trigonal ordered GaSe0.75S0.25 (space group P3m1, trigonal)
functional: PBE+D3(BJ)
density: 4.780 g/cm³
mean distance to the nearest neighbour: 2.435 Å
lattice constant a: 3.727 Å
lattice constant c: 15.82 Å
mean distance from the Ga site to its 4 nearest neighbours: 2.443 Å

Al4ZrC4 (space group P-3m1)
functional: MACE-MPA-0 (machine-learned potential)
volume: 12.0 Å³/atom

monoclinic Ba2AsVO6 (space group Pm, monoclinic), fixed Ba2SbVO6 cell
functional: r2SCAN meta-GGA
remark: doubtful: the k-mesh, or the interpolation on it, may be too coarse
largest spin moment on one atom: 0.456 μB

PbGeSTe (space group R3m)
functional: PET-OMat-S (machine-learned potential)
elastic constant C44: 16.70 GPa
Poisson's ratio (Hill average): 0.271
longitudinal speed of sound in a polycrystal: 2.824 km/s
transverse speed of sound in a polycrystal: 1.583 km/s
elastic Debye temperature: 172.4 K

InSb5Al2N8 (space group I-4m2), on the lattice of InGa5Al2N8
functional: r2SCAN meta-GGA
density of states within about 0.4 eV of the Fermi level: 0.276 states/eV per atom

monoclinic ordered Hf0.5Ti0.5Br4 (space group P2, monoclinic)
functional: PET-MAD-S 1.6+D3(BJ) (machine-learned potential)
formation energy: -1.68 eV/atom

tetragonal titanium tin oxide (TiSn3O8) (space group I-42m, tetragonal)
functional: LAK
hole mass (harmonic mean over directions): 2.069 m_e

fluorite ZrO2
functional: DFT (PBEsol)
calculated smallest direct gap: 3.752 eV
observed: ZrO2 (monoclinic, P21/c): smallest direct gap = 5.3 eV (electron energy loss spectroscopy)

hcp Ti, -1.6% biaxial strain parallel to (10-10)
functional: GFN1-xTB (tight binding)
energy relative to the unstrained cell: 6.304 meV/atom
mean in-plane stress, positive in tension: -4.011 GPa

Au (space group Fm-3m)
functional: r2SCAN meta-GGA
density of states within about 0.2 eV of the Fermi level: 0.272 states/eV per atom
mean Fermi velocity: 14.16 10⁵ m/s
shear modulus (Hill average): 18.34 GPa
Young's modulus (Hill average): 52.93 GPa
elastic constant C11: 169.2 GPa
elastic constant C12: 147.4 GPa
observed: shear modulus = 27 GPa, Young's modulus = 80 GPa (fcc, 298 K), C11 = 186 GPa (fcc), C12 = 157 GPa (single crystal, 298 K, adiabatic)

InGaNAs (space group P3m1)
functional: DFT (PBEsol)
volume: 18.9 Å³/atom

tetragonal Fe-Pd-Cu-Al compound FePd3Cu3Al (space group P-4m2, tetragonal)
functional: PET-OMat-S (machine-learned potential)
shear modulus (Hill average): 53.30 GPa
Young's modulus (Hill average): 142.9 GPa
elastic constant C11: 189.8 GPa
elastic constant C12: 135.9 GPa
elastic constant C13: 124.3 GPa
elastic constant C33: 194.4 GPa